Calculated properties

Calculations on Ca4AuCu (I422) with PET-MAD-S 1.6 (machine-learned potential) yield a formation energy of -0.31 eV/atom.
With TM, we obtain for Fe2LaSi2 (I4/mmm, tetragonal) a volume of 15.8 Å³/atom.
Calculations on Cu2MnSiSe2Te2 (Fmm2) with PET-OMat-S+D3(BJ) (machine-learned potential) yield a formation energy of -0.16 eV/atom.
Calculations on Al5InAsSb5 (P3m1, trigonal) (at 3 GPa) with HSE06 yield a theoretical smallest direct gap of 1.351 eV.
With PBEsol, we obtain for RuAsP (Pmn2_1, orthorhombic) a bulk modulus of 186 GPa.
With LDA, we obtain for Ga2NAs (P3m1, trigonal) (ε_biax = +1.5% in the (11-20) plane) a volume of 16.7 Å³/atom.
Calculations on rocksalt TaO with HSE06 yield a volume of 11.0 Å³/atom. Experimentally, it has a volume of 10.81 Å³/atom (diffraction).
With AM05, we obtain for La2InGe (Amm2) a volume of 28.8 Å³/atom.
With PBEsol, we obtain for Pb2Ba2SbSe2Br (I4/mmm, tetragonal) a highest zone-centre vibration of the computed cell of 152.0 cm⁻¹.
Calculations on V2HfSrO8 (C2/m, monoclinic) (-1.5% [001] uniaxial strain) with PET-OMat-S (machine-learned potential) yield a volume of 16.0 Å³/atom.
With LDA, we obtain for Hf3S2Se3Te (P3m1, trigonal) (ε_biax = -0.8% in the (0001) plane) a volume of 22.7 Å³/atom.
Calculations on Li5NaH4At2 (C222, orthorhombic) with HSE06 yield a theoretical band gap of 3.86 eV.
Calculations on Lu3YBa4O10 (C2, monoclinic) with r2SCAN+D3(BJ)-ATM yield a volume of 17.9 Å³/atom.
With PBEsol, we obtain for Y4C2SSe (P-6m2, hexagonal) (remark: without LO-TO splitting) a highest zone-center phonon frequency of 527 cm-1.
With PBEsol, we obtain for BaAu2ZnIn (F222) a density of states within about 0.4 eV of the Fermi level of 0.528 states/eV per atom.
Calculations on BaAuNaTeSe (P2, monoclinic) (-2.4% [010] uniaxial strain) with HSE06 yield a theoretical band gap of 2.75 eV.